1. Ag2InGaSe2Te2 [C2], (100) surface, 9.3 Å film: DFT-HSE06 (remark: doubtful: the cells may differ in a second way, such as a distortion that only some of them made, so their differences needn't come from the stated change) electron affinity 3.64 eV
2. (11-20) CaRh4Sn2Y surface [P-6m2], thickness t = 11.1 Å: DFT-r2SCAN mean distance to the nearest neighbour 2.706 Å, distance between the film's outermost nuclei 8.870 Å, shortest distance between two atoms 2.603 Å
3. (001) Ru4ScSn6 surface [I-42m], thickness t = 4.9 Å: DFT-r2SCAN surface energy 1.49 J/m2
4. AuGe2Zr [P4/nmm]: PET-OMAD-S (machine-learned potential) formation energy -0.52 eV/atom
5. ordered VW0.5Mo0.5Te4 [P3m1]: PBEsol+DMFT largest lasting moment of a d shell in the paramagnet 0.780 μB, largest instantaneous moment of a d shell 2.006 μB
6. AsCNTi3 [P-3m1]: rev-vdW-DF2 density of states within about 0.4 eV of the Fermi level 0.394 states/eV per atom
7. Sc2BiSbTe6 [Cm], neutral Sc interstitial, 30-atom cell, from the pure elements: r2SCAN+D3(BJ) formation energy -1.52 eV
8. cubic SrRuO3 [Pm-3m]: DFT-r2SCAN bulk modulus 182 GPa; vs experimental value: SrRuO3 (Pnma): bulk modulus = 171.5 GPa (polycrystal, speeds of sound)